| crystal | symmetry | case | method | remark | result | measured |
|---|---|---|---|---|---|---|
| tin silicide SnSi3 | Pmmn | - | CAM-B3LYP | - | computed smallest direct gap 3.715 eV | - |
| hafnium silver germanide HfAgGe | P-6m2 | - | DFT-r2SCAN | - | DOS within ~0.2 eV of EF 0.521 states/eV per atom; intraband plasma frequency ωp (isotropic average) 3.114 eV; basal-plane Drude plasma energy ħω_p 2.740 eV; unscreened plasma frequency along c 3.752 eV; direction-averaged ρλ 20.00 10⁻¹⁶ Ω m²; resistivity–mean free path product in the basal plane 27.99 10⁻¹⁶ Ω m² | - |
| Mo2GaC MAX phase | - | - | DFT-HSE06 | - | lowest optical-branch frequency at the BZ center (negative for an imaginary mode) 81.41 cm-1 | - |
| barium strontium oxide Ba3SrO4 | Pm-3m | - | HSE06+BSE | - | n at 589 nm including e–h interaction 2.073 | - |
| intermetallic Pt5Au4 | I4/mmm | - | DFT-HSE06 | - | DOS within ~0.4 eV of EF 0.508 states/eV per atom | - |
| intermetallic Y3Zn2Ga | P4/mmm | - | DFT-PBEsol | - | K0 69 GPa | - |
| mercury manganese selenide HgMnSe2 | R3m | - | DFT-PBEsol | not the ground state | DOS within ~0.2 eV of EF 0.076 states/eV per atom; spin polarisation of the electronic states near the Fermi level 14.86 %; largest atomic spin magnetic moment 4.364 Bohr magnetons | - |
| silver aluminum gallium selenide Ag3AlGa2Se6 | P31m | - | DFT-PBEsol | - | K0 70 GPa | - |
| intermetallic LiZrPdGa | F-43m | - | PET-OMAD-S (machine-learned potential) | - | lowest optical-branch frequency at the BZ center (negative for an imaginary mode) 158.9 cm-1; mean phonon thermal conductivity κph at a temperature of 300 K 5.819 W/(m·K); isotopically pure lattice thermal conductivity κ_pure at room temperature, averaged over x, y and z 6.014 W/(m·K) | - |
| Sc2CSe | P6_3/mmc | - | DFT-PBEsol | - | K0 125 GPa | - |
| Cu2SnS3 | Imm2 | - | DFT-r2SCAN | - | volume per atom 20.0 Å³ per atom | Cu2SnS3 (Cc): volume = 20.11 Å³/atom (diffraction) |
| CsKS | R-3m | - | DFT-HSE06 | - | E_f -1.09 eV atom⁻¹ | - |
| Au4Te2SeS | Cm | - | vdW-DF3-opt1 | doubtful: it includes the strain energy of another functional's geometry | E_f 0.09 eV atom⁻¹ | - |
| intermetallic Cu2Ga3 | P-3m1 | - | PET-OMAD-S (machine-learned potential) | without LO-TO splitting | highest-frequency Γ mode without LO–TO splitting 220 cm-1 | - |
| GeSi2 | P-3m1 | +1.5% biaxial strain in the (0001) plane | PET-OMat-S (machine-learned potential) | - | strain energy Es 5.428 meV per atom; average in-plane normal stress (+ tensile, − compressive) 2.659 GPa | - |
| NbAu3 | P63/mmc | - | DFT-PBEsol | - | ρ(300 K) 72.5 uOhm cm | - |